{"compound": "Mn₂Sc₃AlO₈", "space_group": "P2₁3", "method": "r²SCAN+U", "modulus of rigidity [GPa]": 73, "E [GPa]": 190}
{"compound": "NaC", "space_group": "Immm", "method": "r²SCAN+rVV10", "cell volume per atom [Å^3/atom]": 24.0, "experiment": "NaC (I41/acd): volume = 18.12 Å³/atom (diffraction)"}
{"compound": "Mg₂AsN₃", "space_group": "Cc", "method": "HSE06", "theoretical band gap [eV]": 3.85}
{"compound": "SrZnSi", "space_group": "P-6m2", "method": "r2SCAN", "modulus of rigidity [GPa]": 41, "E [GPa]": 98}
{"compound": "PrRu₂Si₂", "space_group": "Fddd", "system": "(1 0 0)-oriented surface", "method": "r2SCAN", "work function φ [eV]": 4.04}
{"compound": "La₃NTe", "space_group": "P6₃/mmc", "method": "r²SCAN+rVV10, with faces that a learned potential relaxed and DFT didn't", "energy of formation of a 5 nm nanocrystal based on surface slabs optimised with an ML potential instead of DFT [eV per atom]": -1.161}
{"compound": "Rb₆Al₃H₄F₁₁", "space_group": "Pmmm", "method": "r2SCAN", "E_f [eV per atom]": -2.65}
{"compound": "Rb9Cu9W2S13", "space_group": "P21", "method": "HSE06", "theoretical direct gap Eg^dir [eV]": 0.39}
{"compound": "Sc₂Nb₃Si₄", "space_group": "Pnma", "method": "r2SCAN", "modulus of rigidity [GPa]": 104, "E [GPa]": 254}
{"compound": "Mg₂₄HgZn₇O₃₂", "space_group": "Pm-3m", "method": "HSE06", "theoretical E_gap with SO coupling [eV]": 3.05}
{"compound": "LiBiSe2", "space_group": "R-3m", "method": "a fit to the RPA's screening (on r²SCAN's bands)", "range-separation parameter μ [Å⁻¹]": 1.18}
{"compound": "La₂₃Zr", "space_group": "P6₃/mcm", "system": "(0001)-oriented surface", "method": "r2SCAN", "surface energy [J/m²]": 0.76}
{"compound": "TiV₄O₁₂", "space_group": "P2₁3", "method": "r²SCAN+U", "calculated density [g cm⁻³]": 2.73, "formation energy ΔEcp relative to the most competing phases [meV atom⁻¹]": 37}
{"compound": "LaFeOsSi₂", "space_group": "I-4m2", "method": "r2SCAN", "net spin moment [μ_B/atom]": 0.00}
{"compound": "BaCa(CO₃)₂ (barium calcium carbonate)", "space_group": "P2₁/m", "method": "r2SCAN", "modulus of rigidity [GPa]": 30, "E [GPa]": 77}
{"compound": "Ti₁₅Sn₄OsO₄₀", "space_group": "P-1", "method": "r²SCANh", "theoretical band gap [eV]": 1.35}
{"compound": "Li₂HgSn₂F₁₂", "space_group": "P312", "method": "r²SCAN+rVV10", "theoretical band gap [eV]": 3.78}
{"compound": "BiZn₂O₃(OH)₃", "space_group": "P2₁/m", "method": "r²SCAN+rVV10", "E_f [eV per atom]": -1.22}
{"compound": "Ti₃Al₂₅", "space_group": "R-3m", "system": "(0001)-oriented surface", "method": "r2SCAN", "work function φ [eV]": 3.92}
{"compound": "SnMoO₄F₂", "space_group": "P-1", "system": "(0 0 1)-oriented surface", "method": "band alignment in G0W0 (on r²SCAN's bands)", "ionization energy (G0W0) [eV]": 10.27, "G0W0 electron affinity of the most stable surface [eV]": 6.55}
{"compound": "CsZr₁₈Se₄S₁₂", "space_group": "Cmmm", "method": "r2SCAN", "cell volume per atom [Å^3/atom]": 20.8}
{"compound": "MnFe₂Hg", "space_group": "P4/nmm", "method": "r2SCAN", "bulk modulus B [GPa]": 93}
{"compound": "BeSe (beryllium selenide)", "space_group": "Pmna", "method": "r²SCANh", "E_f [eV per atom]": -0.78}
{"compound": "Zr₁₂Au₄C₉Bi₆", "space_group": "P-3", "system": "(0001)-oriented surface", "method": "r2SCAN", "work function φ [eV]": 4.20}